Simulation summary

KPt6AgB2 [P6/mmm] by r²SCAN → volume 15.1 Å³ per atom
NiAs-type TiSb [P63/mmc] by PBEsol → volume 21.3 Å³ per atom; vs lab value: volume = 22.91 Å³/atom (diffraction)
tetragonal lithium rhodium carbide (Li2Rh2C) [P4/mmm, tetragonal] by r²SCAN+rVV10 → volume 12.6 Å³ per atom
triclinic Ca7Zn24GeO32 [P1, triclinic], without spin polarization by B3LYP → volume 13.4 Å³ per atom
hexagonal thallium magnesium trifluoride (TlMgF3) [P63/mmc, hexagonal] by r²SCAN → volume 14.1 Å³ per atom
monoclinic Ga5P3Te3 [Pc, monoclinic] by r²SCAN+rVV10 → volume 24.5 Å³ per atom
trigonal yttrium zirconium silicide (Y4ZrSi3) [P-31m, trigonal] by PBEsol → volume 22.7 Å³ per atom
chalcopyrite copper indium ditelluride by r²SCAN → volume 30.3 Å³ per atom; vs lab value: volume = 29.33 Å³/atom (diffraction)
orthorhombic intermetallic Zn5Al7 [Pmm2, orthorhombic] by r²SCAN → volume 15.4 Å³ per atom
rhombohedral yttrium iridium telluride (Y2IrTe) [R-3m, rhombohedral] by r²SCAN+rVV10 → volume 26.2 Å³ per atom
triclinic Sb17S27 [P1, triclinic] by r²SCAN → volume 27.4 Å³ per atom
cubic scandium zirconium oxide (Sc3ZrO) [Pm-3m, cubic] by PBEsol → volume 17.8 Å³ per atom